compound & space group & case & functional & remark & result & experimental value \\
\hline
HfTaNb2C4 & C2/m & - & MACE-MPA-0 (machine-learned potential) & - & bulk elastic modulus 329 GPa & - \\
intermetallic Au$_{3}$Cd & P6$_{3}$/mmc & - & DFT (PBE) & doubtful & mean distance to the closest neighbouring atom 2.956 Å & - \\
Co$_{4}$GeSi$_{3}$ & R3 & +1% biaxial strain in the (0001) plane & DFT (PBEsol) & - & mean atomic volume 11.1 A^3/atom & - \\
indium aluminum antimonide (In$_{2}$AlSb$_{3}$) & I$\bar{4}$m2 & - & PBE0@PBE & - & theoretical bandgap 1.44 eV & - \\
wurtzite BAs & P6$_{3}$mc & - & PET-OMAD-S (machine-learned potential) & - & mean atomic volume 13.7 A^3/atom & BAs (F-43m): volume = 13.63 Å³/atom (diffraction) \\
lead titanium tin oxide (Pb$_{2}$TiSnO$_{6}$) & Pmm2 & - & mBJ & - & CBM effective mass 0.66 mₑ & - \\
AlB$_{2}$As$_{3}$ & Cmcm & - & HSE06@PBE & - & theoretical smallest direct gap 1.120 eV & - \\
nickel chloride (NiCl$_{2}$) & Fm$\bar{3}$m & at 3 GPa & DFT-LDA & - & average electron speed at the Fermi level 1.858 10⁵ m/s; maximum site-projected spin moment 1.355 Bohr magnetons & NiCl2 (CdCl2 type, R-3m) at ambient pressure: ordered moment = 2.11 μB (for Ni) \\
tungsten molybdenum oxide (WMoO$_{4}$) & Cm & at 4.5 GPa & PBE0@PBE & - & theoretical smallest direct gap 2.769 eV & - \\
CoBC & P$\bar{6}$m2 & - & r2SCAN meta-GGA & - & net magnetic moment μ 0.63 Bohr magnetons per atom & - \\
gold chloride (Au$_{2}$Cl$_{3}$) & R$\bar{3}$c & - & rSCAN & doubtful: it includes the strain energy of another functional's geometry & heat of formation -0.09 eV/atom & - \\
cobalt nickel silicide (CoNi$_{3}$Si$_{8}$) & P4/mmm & - & TPSS & - & density of states N(E) averaged over approximately E$_{F}$ ± 0.4 eV 0.215 states/eV per atom & - \\